First-principles data

1. CoPt3 (C2/m, No. 12), all spins aligned parallel: AM05 net spin moment 0.7 μB/atom; vs lab value: Co0.25Pt0.75 (Pm-3m): saturation moment per atom = 0.61 μB
2. VTi2Si2C5 (P3m1, No. 156), +1.5% isotropic strain within the (11-20) plane: DFT (r2SCAN) net spin moment 0.1 μB/atom
3. MnPtCu2 (P4/mmm, No. 123), at 2.5 GPa: DFT (LDA) net spin moment 1.1 μB/atom
4. UMn2Sn2 (I4/mmm, No. 139): PBEsol+SOC (remark: not the ground state) net spin moment 1.3 μB/atom
5. NbTa2Fe3 (P4/mmm, No. 123): DFT-PBEsol net spin moment 0.4 μB/atom
6. Gd3S2F4 (I4/mmm, No. 139), -1.5% uniaxial deformation along [001]: HSEsol net spin moment 2.3 μB/atom
7. Ba2LaRuO6 (R-3), +0.8% uniaxial strain along [1-100]: DFT-PBEsol net spin moment 0.3 μB/atom
8. Pt4Mn5 (I4/mmm), on the lattice of Pt4Ni5: optPBE-vdW (remark: doubtful) net spin moment 0.6 μB/atom
9. NpSi (P21/m, No. 11), +3% isotropic strain within the (100) plane: DFT (LDA) net spin moment 0.0 μB/atom
10. MoReS3Se (P3m1, No. 156), at 2 GPa: rev-vdW-DF2 net spin moment 0.1 μB/atom
11. C6H6Cl6FeO9Ru2 (P-1), at 1.5 GPa: hybrid DFT (HSE06) net spin moment 0.1 μB/atom
12. Rb3ErV2O8 (P-3m1, No. 164), -1.2% isotropic strain within the (11-20) plane: TM (remark: not the ground state) net spin moment 0.2 μB/atom